beryllium (P63/mmc, hexagonal) (+2.4% uniaxial strain along [0001]) was studied in GGA-PBEsol, where its DOS within ~0.2 eV of E_F equals 0.056 states/eV per atom, its ħω_p (directional average) equals 5.269 eV, its basal-plane Drude plasma energy ħω_p equals 5.652 eV, its intraband plasma frequency ω_p (E ∥ c) equals 4.404 eV, its mean ρ_0 × λ over crystal directions equals 22.18 10⁻¹⁶ Ω m² and its ρλ perpendicular to the c-axis equals 19.75 10⁻¹⁶ Ω m².

CaZn2Sb2 (P-3m1, trigonal) (+2% biaxial strain in the (0001) plane) was studied in GGA-PBEsol, where its energy difference ΔE with respect to the unstrained lattice equals 6.343 meV atom⁻¹ and its mean in-plane normal stress in the tension-positive convention equals 2.020 GPa.

Pt6ZnSn (Fm-3m, cubic) was studied in PET-OMAD-S (machine-learned potential), where its bulk modulus B_0 equals 223 GPa.

Within PBE+D4, Ca3NSb (Pm-3m) (-1% biaxial strain in the (111) plane) (remark: doubtful: the gap is so narrow that the bands may be inverted) is found to have an effective mass of electrons of 0.13 m0.

B32 lithium aluminide was studied in LDA, where its volume equals 15.3 Å³ per atom.

Within GGA-PBEsol, alpha-Zr2N2S (+1.5% biaxial strain in the (0001) plane) is found to have a Voigt–Reuss–Hill shear modulus of 81.49 GPa, an E_VRH of 208.0 GPa, a single-crystal elastic constant C11 of 261.2 GPa, a single-crystal elastic constant C12 of 122.6 GPa and a single-crystal elastic constant C13 of 95.75 GPa.

platinum (Fm-3m, cubic) (+3.6% shear strain between [110] and [001]) was studied in r²SCAN, where its λ equals 0.696 and its conduction-electron mean free path at 300 K equals 5.228 nm. Experiment gives unstrained Pt (Fm-3m) an electron–phonon coupling constant of 0.6 (empirical, from tunnelling, Tc and specific heat).

Within GGA-PBE, L10 AuCu (P4/mmm, tetragonal) (at 3 GPa) is found to have a volume of 14.7 Å³ per atom. Measurements on AuCu (P4/mmm) at ambient pressure find a volume of 14.39 Å³/atom (diffraction).

Within revTPSS, rock salt barium monoselenide (Fm-3m, cubic) is found to have a volume of 36.5 Å³ per atom. In the lab, it shows a volume of 35.94 Å³/atom (diffraction).

Within GGA-PBE, ordered Hf0.5Ti0.5N (P-6m2, hexagonal) (on the lattice of HfZrN2) (remark: doubtful) is found to have a mean Fermi speed of 3.628 10⁵ m/s.

Within PBE+rVV10L, zinc-blende GaP (F-43m) is found to have a hole eff. mass (directional harmonic avg.) of 0.202 m0. As measured, it has a hole mass of 0.5 m_e (zincblende, 300 K).

cristobalite-type boron arsenate (at 5 GPa) was studied in vdW-DF-cx (remark: doubtful), where its hole eff. mass (directional harmonic avg.) equals 2.977 m0.

Within GGA-PBEsol, wurtzite boron nitride is found to have a bulk modulus B_0 of 386 GPa. In the lab, BN (P63mc) shows a bulk modulus of 390 GPa (wurtzite, angle-dispersive XRD).

Within GGA-PBEsol, Ga2InN3 (I-4m2, tetragonal) is found to have a speed of sound (shear waves, polycrystal) of 3.550 km s⁻¹ and a Debye temperature from elastic constants of 505.9 K.

B2 TiOs (Pm-3m) was studied in GGA-PBEsol, where its DOS within ~0.2 eV of E_F equals 0.192 states/eV per atom, its mean Fermi speed equals 7.768 10⁵ m/s, its Voigt–Reuss–Hill shear modulus equals 144.2 GPa, its E_VRH equals 367.2 GPa, its single-crystal elastic constant C11 equals 504.0 GPa and its single-crystal elastic constant C12 equals 153.5 GPa.

3C-carborundum (F-43m, cubic) (at 2 GPa) was studied in GGA-PBE, where its Poisson's ratio (Hill) equals 0.167, its aggregate compressional wave velocity V_P equals 12.14 km s⁻¹, its speed of sound (shear waves, polycrystal) equals 7.682 km s⁻¹ and its Debye temperature from elastic constants equals 1153 K. Experimentally, SiC (3C (β), F-43m) at ambient pressure has a Poisson's ratio of 0.14. Experimentally, SiC (3C, F-43m) at ambient pressure has a Debye temperature of 1200 K (300 K). Experimentally, SiC (cubic, F-43m) at ambient pressure has a longitudinal speed of sound of 11.2 km/s. Experimentally, SiC (phase not stated) at ambient pressure has a transverse speed of sound of 7.5 km/s (ceramic, 298 K, hot-pressed).

rock-salt LiCl (Fm-3m) (+2.4% biaxial strain in the (001) plane) was studied in HSE06@PBE, where its computed min. direct gap equals 7.633 eV. In experiments on unstrained LiCl (NaCl structure, Fm-3m), the band gap is 9.4 eV.

zinc blende aluminium arsenide was studied in GGA-PBEsol, where its lattice parameter along the a axis equals 5.680 Å, its density ρ equals 3.695 g/cm³, its average nearest-neighbor distance equals 2.459 Å, its shortest bond length from Al to its first coordination sphere equals 2.459 Å and its maximum first-shell bond length around aluminum equals 2.459 Å. As measured, AlAs (F-43m) has a = 5.661 Å (zincblende, 298 K) and a density of 3.73 g/cm³ (300 K).

Within GGA-PBEsol, ordered In0.25Al0.75As (P-43m, cubic) is found to have a computed bandgap energy of 1.30 eV.

Within GW (G₀W₀@PBE), InGaAlP3 (P3m1, trigonal) (+1.6% uniaxial strain along [0001]) is found to have a computed min. direct gap of 1.800 eV.

ScAg2Al (Fm-3m) was studied in PET-OMAD-S (machine-learned potential), where its bulk modulus B_0 equals 97 GPa.

Within PET-OMat-S (machine-learned potential), NiAgRh2 (I4/mmm) is found to have a single-crystal elastic constant C44 of 84.42 GPa, a Poisson's ratio (Hill) of 0.343, an aggregate compressional wave velocity V_P of 4.832 km s⁻¹, a speed of sound (shear waves, polycrystal) of 2.365 km s⁻¹ and a Debye temperature from elastic constants of 326.5 K.

Within GGA-PBEsol, Mg3Al5 (Amm2, orthorhombic) is found to have a volume of 18.2 Å³ per atom.

Within r²SCAN, AlBNAs (R3m) (+0.8% biaxial strain in the (10-10) plane) is found to have a lattice parameter along the a axis of 3.249 Å, a c of 16.38 Å, a density ρ of 4.191 g/cm³, an average nearest-neighbor distance of 1.800 Å, a shortest bond length from As to its first coordination sphere of 2.048 Å and a maximum first-shell bond length around arsenic of 2.056 Å.

body-centered cubic elemental rubidium (+2.4% biaxial strain in the (111) plane, other dimensions held) was studied in GGA-PBEsol, where its room-temperature resistivity equals 17.6 μΩ·cm. In experiments on unstrained Rb (bcc, Im-3m), the resistivity is 13.1 μΩ cm (298 K).

CdO (Fm-3m) (at 2 GPa) was studied in r²SCAN, where its lattice parameter along the a axis equals 4.686 Å, its density ρ equals 8.292 g/cm³, its average nearest-neighbor distance equals 2.343 Å, its shortest bond length from Cd to its first coordination sphere equals 2.343 Å, its maximum first-shell bond length around cadmium equals 2.343 Å and its (V − V_0)/V_0 equals -1.297 %. In experiments on CdO (cubic, Fm-3m) at ambient pressure, the density is 8.192 g/cm³. In experiments on CdO (sodium chloride structure, Fm-3m) at ambient pressure, a = 4.69 Å (298 K).

stannite CZGeSe (I-42m, tetragonal) was studied in B3LYP, where its computed bandgap energy equals 0.94 eV. As measured, Cu2ZnGeSe4 (tetragonal) has a band gap of 1.63 eV.

Within GGA-PBEsol, rhombohedral elemental antimony (R-3m, rhombohedral) (-1.5% biaxial strain in the (10-10) plane) is found to have a c of 10.90 Å, a density ρ of 6.903 g/cm³, an average nearest-neighbor distance of 2.910 Å, a shortest bond length from Sb to its first coordination sphere of 2.910 Å, a maximum first-shell bond length around antimony of 3.270 Å and a perpendicular strain ε_⊥ along the (10-10) normal of 1.263 %. As measured, unstrained Sb (A7, R-3m) has a density of 6.62 g/cm³. As measured, unstrained Sb (R-3m) has a = 4.31, c = 11.279 Å (powder, 298 K).

beta-LiPb (Pm-3m) was studied in LAK, where its formation enthalpy equals -0.25 eV/atom. As measured, it has a formation enthalpy of -61.2 kJ/mol (β-brass type, 298 K).

HgZn2S3 (P3m1, trigonal) was studied in AM05, where its softest optical mode frequency at q = 0 (negative if unstable) equals 36.89 cm-1.

Within WC, B6As (R-3m) is found to have a computed min. direct gap of 2.668 eV. In experiments on B6As (R-3m), the smallest direct gap is 3.46 eV (film, room-temperature spectroscopic ellipsometry).

RbLuS2 (R-3m) was studied in HSE, where its computed min. direct gap equals 4.120 eV.